When a sheet of GaTe (+2.4% biaxial strain in its plane) is calculated with DFT (LDA), the E_strain is 9.270 meV/atom and the average in-plane stress (tensile positive) is 1.747 N/m.
We ran GFN1-xTB (tight binding) on Ge-I and found that its estimated Vickers hardness (empirical correlation) is 4.998 GPa, its v_L (polycrystal) is 4.790 km/s, its transverse sound velocity v_t of the polycrystalline aggregate is 2.587 km/s and its Debye temperature from elastic constants is 296.4 K. In the lab, Ge (Fd-3m) shows a Knoop hardness of 7.65 GPa, a longitudinal speed of sound of 5.32 km/s, a transverse speed of sound of 3.1 km/s (293 K) and a Debye temperature of 360 K (approximate value).
We ran PET-OMat-S+D3(BJ) (machine-learned potential) on WMoS4 in P-6m2, No. 187 (ε_biax = -1.5% in the (0001) plane) and found that its E_strain is 6.860 meV/atom and its avg. in-plane stress (+ = tension) is -4.284 GPa.
We ran GFN1-xTB (tight binding) on Ga2AlBAs4 in P3m1, No. 156 (uniaxially strained by -4.5% along [1-100]) and found that its volume per atom is 20.2 A^3/atom.
When ScGe2SbS5 in P3m1, No. 156 is calculated with rVV10, the E_f is -0.83 eV atom⁻¹.
We ran DFT-PBEsol on LaSb5O12 in R-3m (-2.4% biaxial strain in the (0001) plane) and found that its E_strain is 12.96 meV/atom and its avg. in-plane stress (+ = tension) is -6.190 GPa.
We ran DFT (LDA) on AgCuSn2 in P4mm, No. 99 and found that its E_f is 0.13 eV atom⁻¹.
We ran PET-OMat-S (machine-learned potential) on NbWSi4 in Amm2, No. 38 and found that its volume per atom is 14.5 A^3/atom.
We ran rev-vdW-DF2 on GeSn2C2 in R3m and found that its density is 6.384 g/cm³, its average distance from each atom to its closest neighbor is 2.134 Å, its lattice parameter a is 3.147 Å, its c lattice constant is 60.78 Å and its average distance from the Sn site to its first coordination shell is 2.182 Å.
When NbWMo2Si8 in I-4m2 is calculated with AM05, the mean density of states in a window of roughly ±0.4 eV centred on E_F is 0.234 states/eV per atom.
We ran optB88-vdW on CrVS2Se2 in P3m1, No. 156 and found that its net spin moment is 0.15 Bohr magnetons per atom.
When an isolated sheet of HfZrS4 (biaxial in-plane strain ε = +3%) is calculated with DFT-PBE, the E_strain is 19.62 meV/atom and the average in-plane stress (tensile positive) is 2.529 N/m.
We ran PET-OMat-S (machine-learned potential) on VTi2NiSi4 in Pm, No. 6 and found that its E_f is -0.45 eV atom⁻¹.
When Sn5Ge7 in P3 is calculated with DFT (LDA) (remark: doubtful: it includes the strain energy of another functional's geometry), the E_f is 0.09 eV atom⁻¹.
We ran DFT-PBEsol on tetragonal BaTiO3 in P4mm (-1.5% biaxial strain in the (100) plane) and found that its E_strain is 4.842 meV/atom and its avg. in-plane stress (+ = tension) is -4.101 GPa.
When Cs2PbO3 in Cmcm, No. 63 is calculated with DFT-PBE (remark: doubtful: it includes the strain energy of another functional's geometry), the E_f is -1.21 eV atom⁻¹.